According to PBEsol, B2NP [P3m1, trigonal] (remark: without LO-TO splitting) has a highest-frequency Γ mode without LO–TO splitting of 961 1/cm.
At the PET-MAD-S 1.6 (machine-learned potential) level, PbCdSSe [Pmm2, orthorhombic] shows a V/N of 26.6 Å³ per atom.
At the SCAN level, CeAg2Ga2 [I4/mmm] (remark: doubtful) shows an average DOS within approximately ±0.2 eV of the Fermi level of 0.741 states/eV per atom and an electron spin polarization in an energy window around EF of 28.67 %.
According to r²SCAN, ordered Hf0.5Zr0.5O2 [Cmmm, orthorhombic] has an energy difference ΔE with respect to the C2/m phase of 10.40 meV/atom.
At the WC level, MgZn5O6 [P-3m1] (-2% uniaxial strain along [11-20]) shows a hole effective mass (harmonic mean over directions) of 1.040 mₑ, an E_strain of 3.012 meV/atom and a tension-positive uniaxial stress of -5.181 GPa.
At the PW91 level, VAsF [P3m1] shows a calculated E_gap of 0.00 eV.
According to vdW-DF, MnFePd [Cm, monoclinic] has a magnetization M of 0.00 μB/atom.
According to vdW-DF-cx, graphite (C) [P63/mmc] (+1.12% shear strain between [1-100] and [11-20]) has a wavenumber of the lowest-lying optical phonon at the Brillouin zone centre (negative if imaginary) of 53.03 1/cm.
At the HSE03 level, a sheet of Sn2SeTe (on the lattice of Ge2SeTe) shows a calculated E_gap of 0.00 eV.
According to PBEsol, Pd2Co3 [R-3m, rhombohedral] (+1.6% (001) biaxial strain, out-of-plane dimension fixed) has an average DOS within approximately ±0.2 eV of the Fermi level of 1.032 states/eV per atom, an electron spin polarization in an energy window around EF of -70.15 %, a maximum local spin moment of 1.916 μ_B and a mean biaxial stress (tension positive) of 7.548 GPa.
According to WC, cubic Laves phase Au2Bi has an average DOS within approximately ±0.2 eV of the Fermi level of 0.227 states/eV per atom.
At the PBEsol level, ScGa2AlSe6 [R3, rhombohedral] shows a wavenumber of the lowest-lying optical phonon at the Brillouin zone centre (negative if imaginary) of 60.71 1/cm.
According to PBEsol, ordered Ga0.5Al0.5N [P3m1, trigonal] ((0001) in-plane biaxial strain of +2.4%) has a wavenumber of the lowest-lying optical phonon at the Brillouin zone centre (negative if imaginary) of 121.4 1/cm, a ⟨ε∞⟩ of 5.260, a polarization-averaged long-wavelength refractive index of 2.293 and an extraordinary minus ordinary refractive index of 0.013. When Ga0.5Al0.5N (alloy, P63mc) is measured, the electronic permittivity is 4.4 (film, in the basal plane, infrared ellipsometry).
According to GLLB-SC, cubic BaTiO3 [Pm-3m] (-4.5% biaxial strain in the (110) plane, other dimensions held) has a hole effective mass (harmonic mean over directions) of 0.622 mₑ.
At the r²SCAN level, Mg2CdZn3O6 [Cm] (-0.75% uniaxial strain along [001]) shows a longest Cd bond length in the first coordination shell of 2.174 Å and an average lateral strain of 0.282 %.
At the PBEsol level, Fe5Co3 [Im-3m, cubic] ((111) in-plane biaxial strain of -3%) shows an average DOS within approximately ±0.2 eV of the Fermi level of 0.574 states/eV per atom, an electron spin polarization in an energy window around EF of -32.92 %, a maximum local spin moment of 2.614 μ_B, an E_strain of 31.17 meV/atom and a mean biaxial stress (tension positive) of -15.32 GPa.
At the GFN1-xTB (tight binding) level, ordered Sn0.25Si0.75C [P-43m, cubic] (remark: without LO-TO splitting) shows a highest-frequency Γ mode without LO–TO splitting of 727 1/cm.
At the PBEsol level, cubic vanadium(IV) carbide ((001) in-plane biaxial strain of -2%) shows a wavenumber of the lowest-lying optical phonon at the Brillouin zone centre (negative if imaginary) of 545.1 1/cm.
According to GW (G0W0@LDA), AlBN2 [P3m1, trigonal] has a calculated Eg (direct) of 6.548 eV.
At the PBE+D3(BJ) level, WMoSe2Te2 [P-6m2, hexagonal] ((0001) in-plane biaxial strain of +0.5%) shows an E_strain of 0.595 meV/atom and a mean biaxial stress (tension positive) of 0.943 GPa.
According to optB88-vdW, In4GaYN6 [Cm, monoclinic] has an electron band mass of 0.10 mₑ.
According to EAM (force field), PtCu2Al2 [R3m, rhombohedral] (remark: doubtful: it relaxed to a cell whose proportions differ from the given one's by over 8%) has a bulk modulus of 119 GPa.
At the mBJ level, ScBi2FeO6 [R3, rhombohedral] ((0001) in-plane biaxial strain of +2%) shows a magnetization M of 0.50 μB/atom.
At the PBE+D3 level, Al2AsSb [R3m] (+0.75% biaxial strain in the (0001) plane) shows an E_strain of 1.203 meV/atom and a mean biaxial stress (tension positive) of 0.958 GPa.